| Formula | Symmetry | System | Theory | Remark | Result | lab value |
|---|---|---|---|---|---|---|
| La4BiAs2Se | P2/m | W substituting for Bi, 1 in 4 | optB88-vdW | - | electronic DOS in a window of about ±0.4 eV centered on the Fermi energy 0.292 states/eV per atom | - |
| tetragonal Ga1 In1 La1 Y1 | P4mm | (110) facet, slab thickness = 7.8 Å | DFT-HSE06 | - | electronic DOS in a window of about ±0.2 eV centered on the Fermi energy 0.914 states/eV per atom | - |
| orthorhombic Al1 La2 Ru2 | Immm | (100) facet, slab thickness = 8.0 Å | DFT-PBEsol | - | electronic DOS in a window of about ±0.2 eV centered on the Fermi energy 0.619 states/eV per atom | - |
| hexagonal Si4 Zr5 | P6$_{3}$/mcm | neutral point defect V$_\text{Zr}$ (7-fold site), supercell size: 36 atoms, chemical potential limit: Si-rich | BEEF-vdW | doubtful: it includes the strain energy of another functional's geometry | formation energy 2.42 eV | - |
| monoclinic I5 In4 Tl1 | C2/m | - | DFT-HSE06 | - | calculated largest E$_{g}$ near the Fermi energy 1.524 eV; calculated energy separation between the highest filled and lowest empty states 1.524 eV | - |
| tetragonal Ag1 Pd6 Sb1 | P4/mmm | point defect Cd$_\text{Ag}$, substituted fraction x = 1/4 | DFT (LDA) | - | electronic DOS in a window of about ±0.4 eV centered on the Fermi energy 0.771 states/eV per atom | - |
| NaAu3TiTe4 | P-43m | Se substituting for Te, 1 in 16 | DFT-r2SCAN | - | unit cell dimension a 6.461 Å; ⟨d$_{NN}$⟩ (dopant site, 5-fold coordination) 2.650 Å; relative change in volume per atom -1.112 % | - |
| antiperovskite Sr3SnO | Pm-3m | Ca substituting for Sr, 1 in 24 | TM | doubtful: it includes the strain energy of another functional's geometry | ΔE$_{sub}$ -0.05 eV | - |
| triclinic Ba2 Cr1 Mn1 O14 P4 | P1 | - | DFT-r2SCAN | - | largest atomic spin magnetic moment 4.561 μB; mixing energy relative to BaCrP$_{2}$O$_{7}$ and BaMnP$_{2}$O$_{7}$ in the P$\bar{1}$ structure 2.195 meV per atom | - |
| davemaoite (CaSiO$_{3}$) | Pm$\bar{3}$m | point defect W$_\text{Ca}$, substituted fraction x = 1/8 | mBEEF | - | total magnetic moment per cell 4 μB; largest atomic spin magnetic moment 3.192 μB | - |
| cubic K2 O6 Ru1 Sc1 | Fm$\bar{3}$m | neutral point defect Sc$_\text{K}$, cell size N$_{atoms}$ = 40 | mBEEF | - | electronic DOS in a window of about ±0.4 eV centered on the Fermi energy 0.474 states/eV per atom | - |
| monoclinic Cd2 O8 Si2 Sn1 | C2/m | neutral point defect Sn$_\text{i}$, cell size N$_{atoms}$ = 26 | DFT-HSE06 | - | calculated largest E$_{g}$ near the Fermi energy 2.936 eV; calculated energy separation between the highest filled and lowest empty states 2.936 eV | - |
| MgLa7 | Fm-3m | - | DFT (LDA) | - | electronic DOS in a window of about ±0.4 eV centered on the Fermi energy 1.225 states/eV per atom | - |
| tetragonal ordered K$_{0.25}$Rb$_{0.75}$LiTe | I4mm | - | DFT-HSE06 | - | VRH shear modulus G 11.43 GPa; polycrystalline Young's modulus (Hill) 28.58 GPa; mixing energy relative to RbLiTe and KLiTe in the P4/nmm structure 1.940 meV per atom; Hill-averaged Poisson ratio 0.250; longitudinal wave speed c$_{L}$ in a polycrystal 3.079 km/s; transverse sound velocity v$_{t}$ of the polycrystalline aggregate 1.777 km/s | - |
| rhombohedral Cd5 Hg1 Se6 | R3 | point defect P$_\text{Se}$ (site 3 of 4), substituted fraction x = 1/12 | MACE-MPA-0+D3(BJ) (machine-learned potential) | - | ΔE$_{sub}$ 1.36 eV | - |
| hexagonal Al3 Cu1 Ir1 Ni1 Y3 | P$\bar{6}$ | - | SevenNet-0 (machine-learned potential) | - | atomic volume 19.1 Å3/atom | - |
| monoclinic I2 Nb1 Se1 Te1 | C2/m | - | TASK | - | directionally averaged hole effective mass (harmonic mean) 1.357 m₀ | - |
| monoclinic Au4 Pd3 Sc2 | C2/m | (001) facet, slab thickness = 8.0 Å | DFT-r2SCAN | - | specific surface energy 1.44 J m⁻² | - |
| triclinic Au1 Cu1 Sn3 | P$\bar{1}$ | - | PET-OMat-S (machine-learned potential) | - | E$_{f}$ -0.05 eV per atom | - |
| tetragonal Au2 Ga1 La2 | P4/mbm | (100) facet, slab thickness = 15.7 Å | DFT-r2SCAN | - | avg. NN distance r$_{NN}$ 2.899 Å; z$_{max}$ − z$_{min}$ of the slab's atomic positions 14.89 Å; shortest interatomic distance 2.683 Å | - |
| CoNi2Pd4Sb | P4/mmm | - | PBEsol+DMFT | - | largest persistent d-electron local moment in the paramagnet 1.872 μB; largest instantaneous d-shell magnetic moment 1.977 μB | - |
| cubic Cu1 Pt1 Sb1 | F$\bar{4}$3m | - | DFT-r2SCAN | - | electronic DOS in a window of about ±0.4 eV centered on the Fermi energy 0.461 states/eV per atom | - |
| orthorhombic O3 V1 Zn1 | Pnma | (001) facet, slab thickness = 5.0 Å | DFT-r2SCAN | - | largest atomic spin magnetic moment 0.781 μB | - |
| Sc2Hf3ZrAl6 | Imm2 | - | DFT-PBEsol | - | E$_{f}$ -0.40 eV per atom | - |
| D022 VAl$_{3}$ | - | point defect Ag$_\text{Al}$ (site 1 of 2), substituted fraction x = 1/27 | DFT-PBEsol | - | ΔE$_{sub}$ 1.05 eV | - |
| Zr3As2 | Pnma | (001) surface, 10.1 Å film | DFT-HSE06 | doubtful: it includes the strain energy of another functional's geometry | specific surface energy 1.89 J m⁻² | - |
| InTaOBr4 | P1 | - | r²SCAN+rVV10 | - | unit cell dimension a 3.853 Å; b lattice parameter 6.848 Å; c lattice constant 7.696 Å | - |
| tetragonal Ir1 O4 Rb4 | I4/m | - | r²SCAN+D3(BJ)-ATM | not the ground state | net magnetic moment μ 0.33 μB/atom | - |
| monoclinic Hf2 Mn9 Sc1 | C2/m | neutral point defect O$_\text{i}$, cell size N$_{atoms}$ = 36 | DFT-r2SCAN | doubtful | max. displacement of host atoms 0.274 Å | - |
| monoclinic Ag2 Si4 Y3 | C2/m | - | DFT-r2SCAN | - | electronic DOS in a window of about ±0.4 eV centered on the Fermi energy 0.345 states/eV per atom | - |
| zinc-blende ZnS | F-43m | - | SCAN | - | calculated largest E$_{g}$ near the Fermi energy 2.658 eV; calculated energy separation between the highest filled and lowest empty states 2.658 eV | band gap = 3.84 eV (β, zincblende) |
| trigonal Pd1 S1 Se1 | P3m1 | - | DFT (LDA) | - | calculated bandgap energy 0.00 eV | Pd1 S1 Se1 (alloy, Pbca): band gap = 0.65 eV |